Simulation summary

crystal & space group & system & measured & theory & remark & result \\
\hline
hexagonal YGaO$_{3}$ & P6$_{3}$cm & $\mathrm{Fe_{Ga}}$, 1 out of 6 & - & N12-SX & doubtful & theoretical width of the largest electronic gap close to E$_{F}$ 2.685 eV \\
strontium selenate & Cmcm & (100) facet, 11.2 Å thick film & - & HSEsol & - & theoretical band gap 5.97 eV \\
titanium zinc nitride (Ti$_{2}$ZnN) & - & (10$\bar{1}$0) surface slab, around 13 Å in thickness & - & DFT-r2SCAN & - & theoretical band gap 0.00 eV \\
lanthanum platinum borocarbide & I4/mmm & - & - & DFT-HSE06 & - & electronic density of states near the Fermi level (within about 0.4 eV) 0.288 states/eV per atom \\
HP-bismuth sesquioxide & - & $\mathrm{As_{Bi}}$ (3-fold site), 1 out of 16 & undoped Bi2O3 (α, P21/c): band gap = 2.84 eV (powder) & DFT-r2SCAN & - & theoretical width of the largest electronic gap close to E$_{F}$ 2.051 eV; theoretical gap between the highest occupied and lowest unoccupied levels 2.051 eV \\
C4 Nb1 Si2 W1 & P3m1 & $\mathrm{N_{C}}$ (next to 1 Si and 3 W), 1 out of 16 & - & AM05 & doubtful: it includes the strain energy of another functional's geometry & substitution energy -1.94 eV \\
stannite-type Cu$_{2}$CdGeTe$_{4}$ & - & $\mathrm{Mn_{Cu}}$, 1 out of 8 & - & DFT-HSE06 & doubtful: it includes the strain energy of another functional's geometry & substitution energy 0.00 eV \\
gallium monosulfide & R$\bar{3}$m & vanadium at the sulfur position, 7.14% V substitution & GaS (3-layer polytype, R-3m): band gap = 2.55 eV (film, room-temperature photoluminescence) & HSE06+D3(BJ) & doubtful & theoretical width of the largest electronic gap close to E$_{F}$ 0.936 eV \\